Computed values

We ran DFT (PBE) on GeBiSbTe4 (Pm) (remark: doubtful) and found that its CBM effective mass is 0.23 m_e.
We ran DFT-LDA on the (11-20) facet of BeMgO2 (No. 156) (7.6 Å thin film) (remark: doubtful: it includes the strain energy of another functional's geometry) and found that its surface energy γ is 0.84 J/m2.
We ran DFT (PBEsol) on pyrite-type NiS2 (No. 205) and found that its cell volume per atom is 14.0 Å³ per atom. In experiments on NiS2 (Pa-3), the volume is 15.33 Å³/atom (diffraction).
When the (110) facet of CsCl-type RhAl (17.0 Å thin film) is calculated with optB86b-vdW (remark: doubtful: it includes the strain energy of another functional's geometry), the surface energy γ is 2.08 J/m2.